Computed values

At the GGA-PBEsol level, ScGaN2 in Fd-3m shows a calculated VBM–CBM gap of 1.28 eV.
At the r²SCAN level, lead nickel tungsten oxide (Pb2NiWO6) in #87 shows an E_form of -1.73 eV atom⁻¹.
According to PET-OMat-S (machine-learned potential), the Co-Ti-Al compound CoTiAl2 in #160 (remark: without LO-TO splitting) has a highest optical phonon frequency at Γ of 318 cm⁻¹.
At the DFT-LDA level, B2CS in #160 shows a reciprocal of the direction-averaged inverse hole effective mass of 0.414 m0.
According to PET-MAD-S 1.6 (machine-learned potential), hafnium tungsten molybdenum nitride (HfWMo2N4) in #10 has a volume of 10.5 Å^3/atom.
At the GGA-PBEsol level, CdHgAsBr in #160 (-3.6% strain along [0001], no Poisson relaxation) shows an E_strained − E_unstrained of 6.515 meV/atom and a uniaxial stress σ (positive in tension) of -1.866 GPa.
At the GGA-PBE level, KGe2Br5 in #140 shows a volume of 32.6 Å^3/atom.
According to EAM (force field), Co2NiAg in F-43m (at 10 GPa) has a volume of 12.1 Å^3/atom.
According to SevenNet-0 (machine-learned potential), ordered Cd0.875Hg0.125S in #8 has a lowest optical phonon frequency at Γ (imaginary shown as negative) of 30.87 cm⁻¹.
According to SevenNet-l3i5 (machine-learned potential), B2 AuCd has a volume of 19.6 Å^3/atom. Experiment gives AuCd (Pm-3m) a volume of 18.30 Å³/atom (diffraction).
At the r²SCAN level, MgZnO2 in P-4m2 (-2.4% biaxial strain in the (110) plane) shows a calculated Eg^dir of 2.493 eV. Experiment gives MgZnO2 (alloy, P63mc) a band gap of 4.5 eV (film).
According to MACE-MPA-0 (machine-learned potential), gold indium telluride (AuInTe2) in #156 has a volume of 36.0 Å^3/atom.
According to GLLB-SC, strontium lead titanium oxide (Sr2PbTiO6) in #99 has a reciprocal of the direction-averaged inverse hole effective mass of 1.905 m0.
At the PBEsol0 level, Cs2SnCl3I3 in #160 shows a calculated Eg^dir of 2.358 eV.
According to DFT-LDA, Fe2PtMn9 in P4/mmm (+1.5% uniaxial strain along [100]) has a unit-cell parameter c of 10.26 angstrom, a mass per unit volume of 10.60 g/cm^3, a mean nearest-neighbor separation of 2.399 angstrom, a distance from iron to the closest atom in its first coordination shell of 2.368 angstrom, a maximum first-shell bond length around iron of 2.473 angstrom and an average lateral strain of -0.493 %.
At the DFT-LDA level, Ga2SeS in P-3m1 (P-3m1 order with 17% unlike pairs) (remark: doubtful: it includes the strain energy of another functional's geometry) shows a relative energy vs. P-6m2 ordering of -0.144 meV/atom.
According to GGA-PBEsol, lithium indium oxide (LiInO2) in #92 has a unit-cell edge length a of 5.705 angstrom, a unit-cell parameter c of 6.620 angstrom, a mass per unit volume of 4.739 g/cm^3 and a mean nearest-neighbor separation of 1.968 angstrom.
At the PBE+D3(BJ) level, alpha-V2O5 in #59 shows a G_Hill of 32.22 GPa and a VRH-averaged elastic modulus E of 82.53 GPa.
At the MACE-MPA-0 (machine-learned potential) level, HfTiSi4 in Amm2 (+2% uniaxial strain along [100]) shows an E_strained − E_unstrained of 5.063 meV/atom and a uniaxial stress σ (positive in tension) of 5.276 GPa.
According to PET-OMat-S (machine-learned potential), cobalt nickel silicide (CoNi4Si10) in #166 has an E_form of -0.39 eV atom⁻¹.
At the GGA-PBEsol level, lithium iron germanide (LiFe6Ge4) in #166 (-1.5% biaxial strain parallel to (0001)) shows a volume of 12.1 Å^3/atom. In the lab, unstrained LiFe6Ge4 (R-3m) shows a volume of 13.13 Å³/atom (diffraction).
According to MACE-MPA-0 (machine-learned potential), In2GaAlSb4 in P-4m2 has a volume of 32.8 Å^3/atom.
At the GGA-PBE level, Li2TaNbO6 in R3 (remark: doubtful) shows an electron effective mass of 1.40 m0.
According to PBE+U, lithium copper manganese oxide (LiCuMnO3) in #12 has a total magnetic moment per atom of 0.00 μ_B/atom.